cubic K2TaSbO6 (No. 225) / DFT-PBEsol / incompressibility: 182 GPa
rhombohedral SrAl2ZrO6 (No. 155), with the lattice vectors of BaAl2ZrO6 / DFT-PBE / nearest-neighbor distance averaged over all atoms: 2.012 Å / mean distance d_avg of the 12 nearest atoms from the Sr site: 2.742 Å
trigonal WMo2 (No. 164) / DFT-PBE (remark: doubtful: it includes the strain energy of another functional's geometry) / E_form: 0.01 eV/atom
cubic Pb2ZrTiO6 (No. 225) / SevenNet-l3i5 (machine-learned potential) / E_form: -2.34 eV/atom
monoclinic CoInMnO4 (No. 15) / PBE+U / a: 8.564 Å / unit-cell edge length b: 8.650 Å / cell length c: 6.201 Å / β (conventional cell): 132.5 deg
cubic Si3N4 (No. 227), with the lattice vectors of Ge3N4 / PBE0@PBE / computed lowest direct band-gap energy E_dir: 4.578 eV [experiment: unstrained Si3N4 (cubic spinel, Fd-3m): band gap 4.8 eV (powder, soft X-ray absorption and emission spectroscopy)]
ScBN2 (P3m1) / SevenNet-l3i5 (machine-learned potential) / lowest zone-centre optic mode frequency (negative when imaginary): 179.9 cm^-1
monoclinic Sn4S5Se3 (No. 8), Cm ordered phase, 54% dissimilar pairs / PBE+D3(BJ) / volumetric mass density: 5.093 g/cm3 / nearest-neighbor distance averaged over all atoms: 2.621 Å / a: 24.42 Å / unit-cell edge length b: 3.735 Å / cell length c: 6.455 Å / β (conventional cell): 105.1 deg
trigonal W2Re2SeTe7 (No. 156) / DFT-r2SCAN / magnetization M: 0.17 μ_B/atom
monoclinic ZrO2 (No. 14), (001)-plane biaxial strain: -3% / rigid-ion Morse (force field) / strain energy per atom: 33.35 meV/atom / half-trace of the in-plane stress tensor (compression negative): -14.61 GPa
rhombohedral GaP (No. 166), +2% biaxial (11-20) strain at constant perpendicular cell length / DFT-PBEsol / lowest zone-centre optic mode frequency (negative when imaginary): 73.84 cm^-1
orthorhombic TaW2MoP4 (No. 25), +3% uniaxial deformation along [100] / DFT (LDA) / computed band-gap energy: 0.00 eV